DFT results

Ga₃Al₅As₄P₄ (R3m)
functional: PET-OMAD-S (machine-learned potential)
cell volume per atom: 21.5 Å^3/atom

inverse perovskite Sc₃InN, -3.6% axial strain in the [110] direction
functional: r2SCAN
cell volume per atom: 17.3 Å^3/atom
experimental value: unstrained Sc3InN (Pm-3m): volume = 17.60 Å³/atom (diffraction)

monoclinic ZrO₂ (P2₁/c)
functional: PET-OMat-S (machine-learned potential)
cell volume per atom: 12.0 Å^3/atom
experimental value: volume = 11.70 Å³/atom (diffraction)

Ta3WO6 (R3)
functional: r²SCAN+D3(BJ)-ATM
cell volume per atom: 11.2 Å^3/atom

GaAlB2N4 (Pm), -1.5% biaxial strain in the (010) plane
functional: r2SCAN
cell volume per atom: 8.0 Å^3/atom

KAg₂PO₄ (I4̄2m)
functional: HSE06
cell volume per atom: 14.8 Å^3/atom

Pd₉Al₂Sn (P3̄m1)
functional: PBEsol
cell volume per atom: 14.8 Å^3/atom

V₂Co₃Al (P4/mmm)
functional: HISS
remark: doubtful
cell volume per atom: 12.4 Å^3/atom